V2GaC MAX phase: calculated and measured properties

Density
- calculated, revTPSS: 6.54 g/cm³
- calculated, r2SCAN meta-GGA: 6.471 g/cm³
- calculated, DFT (PBEsol): 6.58 g/cm³
- experiment: 6.39 g/cm³ (theoretical density from lattice parameters)

Lattice constant a
- calculated, r2SCAN meta-GGA: 2.917 Å
- experiment: 2.93 Å (MAX phase)
- experiment: 2.937 Å (295 K, powder XRD)

Lattice constant c
- calculated, r2SCAN meta-GGA: 12.79 Å
- experiment: 12.84 Å (MAX phase)
- experiment: 12.875 Å (295 K, powder XRD)